First-principles data

GeSi3 [Fmm2, no. 42] by PBEsol (remark: doubtful: the gap is so narrow that the bands may be crossed or inverted) → calculated smallest valence-to-conduction band gap at the same k-point 0.271 eV
CuAu-ordered Ga2PAs by PBE0 → calculated smallest valence-to-conduction band gap at the same k-point 2.563 eV; vs experiment: GaP0.5As0.5 (alloy, F-43m): smallest direct gap 2.04 eV (polycrystal, 1e+17 carriers per cm³, 300 K, electroreflectance)
Zn2SrP2 [P-3m1, no. 164] by HSE06@PBE → calculated smallest valence-to-conduction band gap at the same k-point 1.783 eV; vs experiment: smallest direct gap 1.89 eV (powder, diffuse reflectance)
hexagonal Li3Sb [P63/mmc] by HSE06 → calculated smallest valence-to-conduction band gap at the same k-point 2.489 eV; vs experiment: Li3Sb (Fm-3m): smallest direct gap 3.1 eV (film, optical)
stishovite (SiO2) [P42/mnm], -1% uniaxial strain along [100] by B3LYP → calculated smallest valence-to-conduction band gap at the same k-point 8.023 eV; vs experiment: unstrained SiO2 (P42/mnm): optical gap 8.75 eV (single crystal, 290 K, optical absorption threshold)
Be2C [Fm-3m, no. 225], [111] axis strained uniaxially by +1.6% by HSE06 → calculated smallest valence-to-conduction band gap at the same k-point 4.820 eV
zincblende AgI by PBEsol → calculated smallest valence-to-conduction band gap at the same k-point 1.195 eV; vs experiment: band gap 2.8 eV (zincblende)
antifluorite Li2Se [Fm-3m] by PBE+D3(BJ) → calculated smallest valence-to-conduction band gap at the same k-point 3.703 eV
rock-salt CsCl [Fm-3m] by PBE → calculated smallest valence-to-conduction band gap at the same k-point 4.925 eV; vs experiment: CsCl (Pm-3m): band gap 8.3 eV
Mg2BaAs2 [P-3m1, no. 164], keeping the BaMg2Sb2 lattice by HSE06@PBE → calculated smallest valence-to-conduction band gap at the same k-point 1.434 eV
GaAlN2 [P4/mmm], at 20 GPa by GLLB-SC → calculated smallest valence-to-conduction band gap at the same k-point 4.236 eV
hexagonal La2O3 [P-3m1], +1.2% biaxial strain in the (0001) plane by r2SCAN → calculated smallest valence-to-conduction band gap at the same k-point 4.366 eV; vs experiment: La2O3 (C-form, Ia-3): optical gap 5.6 eV (film, onset of strong absorption, UV absorption edge)
2H-SiGe, biaxial ε∥ = -0.8%, (0001) plane by LDA+SOC → calculated smallest valence-to-conduction band gap at the same k-point 0.441 eV
cubic diamond (C), biaxial ε∥ = +1%, (001) plane by GW (G0W0@PBEsol) → calculated smallest valence-to-conduction band gap at the same k-point 7.057 eV; vs experiment: unstrained C (diamond, Fd-3m): smallest direct gap 7.12 eV (onset of direct absorption, natural diamond, optical absorption)
SiC [P-6m2, no. 187], biaxial ε∥ = -1%, (0001) plane by HSE06 → calculated smallest valence-to-conduction band gap at the same k-point 2.749 eV; vs experiment: unstrained SiC (cubic, F-43m): smallest direct gap 6.0 eV (300 K)
rocksalt BaS [Fm-3m, no. 225] by PBEsol+SOC → calculated smallest valence-to-conduction band gap at the same k-point 2.035 eV; vs experiment: smallest direct gap 3.94 eV (NaCl type, single crystal, 2 K, direct gap at X point)